Computed values

Crystal  Symmetry  System  Functional  Remark  Ionization potential (IP) [eV]  experiment
ordered Ge$_{0.5}$Si$_{0.5}$O$_{2}$(010) surface  Cmmm, #65  12.3 Å thin film  PBE0@PBE  -  9.54  -
As$_{4}$P$_{3}$I$_{3}$  Cm, #8  freestanding sheet, 2-layer slab  PBE+D3(BJ)  doubtful  5.24  -
InSbSTe$_{2}$  R3m, #160  freestanding sheet, 2-layer slab  MS2  doubtful  5.89  -
SnPtS$_{4}$  P2/m, #10  freestanding sheet, 1L  DFT (PBEsol)  -  6.13  -
ordered Mg$_{0.25}$Zn$_{0.75}$O(010) surface  Cm, #8  8.1 Å thin film  PBE+D3  -  5.86  -
HfSnO$_{4}$(010) surface  P2$_{1}$/c, #14  9.6 Å thin film  DFT (PBE)  -  7.82  -
ordered WSe$_{1.5}$Te$_{0.5}$  C2/m, #12  freestanding sheet, 2-layer slab  DFT (PBE)  -  4.44  -
Ba2LaNbO6  C2/m  (010) surface, 6.1 Å film  DFT (PBE)  -  4.58  -
InScO3  P63/mmc  (10-10) surface, 9.0 Å film  DFT-LDA  -  6.02  -
m-ZrO$_{2}$(001) surface  -  10.4 Å thin film  HSE06@PBE  -  8.25  -
2H-WTe$_{2}$  -  freestanding sheet, 4-layer slab  HSE06@PBE  -  4.73  -
rhombohedral BN  -  freestanding sheet, 2-layer slab  r2SCAN+rVV10  doubtful  5.98  -
Bi3SbTe6  Cm  sheet, 2 layers  HSE06@PBE  -  5.01  -
MgCd$_{2}$C$_{3}$N$_{6}$(010) surface  C2/m, #12  10.3 Å thin film  HSE06@PBE  -  5.74  -
ordered Mg$_{0.5}$Cd$_{0.5}$Te(11-20) surface  P3m1, #156  9.1 Å thin film  DFT-LDA  -  5.87  -
NaLaO$_{2}$  -  slab model of the (110) surface, thickness t ≈ 8 Å  DFT (PBE)  -  3.38  -
MgO  -  slab model of the (110) surface, thickness ≈ 7 Å, Zn substituted for the outermost Mg  TPSS  -  5.62  -
InSbSe3  -  sheet  hybrid DFT (HSE06)  doubtful  5.64  -
chalcopyrite CdSiAs2  I-42d  (110) surface, 4.2 Å film  DFT-LDA  -  5.48  -
orthorhombic BaCl$_{2}$(001) surface  Pnma, #62  9.4 Å thin film  DFT (PBEsol)  -  6.85  -
Ga$_{3}$P$_{3}$H$_{2}$  R3m, #160  freestanding sheet, 1L  PBE+D3(BJ)  doubtful  3.57  -
ZrSnS$_{4}$  P2/m, #10  freestanding sheet, 1L  PW91  -  6.53  -
GaTaC$_{2}$(11-20) surface  R3m, #160  8.6 Å thin film  PBE0@PBE  -  5.04  -
rutile TiO2  P42/mnm  (001) surface, 8.8 Å film  DFT (r2SCAN)  -  6.63  ionisation energy 7.36 eV (single crystal, (001) face, photoelectron spectroscopy)